Simulation summary

hexagonal CrSnO2 (chromium tin oxide) [P6_3/mmc], (11-20) biaxial strain, ε_∥ = +1.5%, ε_⊥ = 0; DFT (LDA); largest local magnetic moment (spin contribution): 3.053 μB
trigonal SSe3Zn4 [P3m1]; PET-OMAD-S (machine-learned potential); formation energy from the elements: -0.70 eV per atom
CuAlGe2O6 [R3], at 8 GPa; DFT-r2SCAN; V/N: 9.1 A^3/atom
trigonal SrGaP (strontium gallium phosphide) [P3m1]; DFT-r2SCAN; V/N: 24.4 A^3/atom
tetragonal zircon BiO4V [I4_1/amd]; PET-OMat-S (machine-learned potential); V/N: 14.9 A^3/atom; vs measured: volume = 14.63 Å³/atom (diffraction)
cubic Mg3TlN (magnesium thallium nitride) [Pm-3m]; PET-OMAD-S (machine-learned potential); Voigt–Reuss–Hill shear modulus: 40.26 GPa; Young's modulus (Voigt–Reuss–Hill average): 102.0 GPa; c11: 109.4 GPa; c12: 54.43 GPa; c44: 52.03 GPa; ν_H: 0.266
tetragonal CaMgSe2 (calcium magnesium selenide) [P4/mmm]; PET-MAD-S 1.6 (machine-learned potential); V/N: 23.6 A^3/atom
cubic WGe (tungsten germanide) [P2_13]; BEEF-vdW; density of states within about 0.2 eV of the Fermi energy: 0.645 states/eV per atom
tetragonal BaZn2GaGe (barium zinc gallium germanide) [I-4m2]; DFT-PBEsol; resistivity ρ at 300 K: 28.1 micro-ohm cm
tetragonal Na3BiS4 (sodium bismuth sulfide) [I-42m]; DFT-PBEsol; lowest optical phonon frequency at Γ (imaginary shown as negative): 56.64 cm⁻¹
cubic NaBaHgAs (sodium barium mercury arsenide) [F-43m]; PET-OMAD-S (machine-learned potential); lowest optical phonon frequency at Γ (imaginary shown as negative): 55.60 cm⁻¹
tetragonal Bi2OS2 [P4/nmm], +3% (110) biaxial strain; r²SCAN+D3(BJ); lowest optical phonon frequency at Γ (imaginary shown as negative): -103.3 cm⁻¹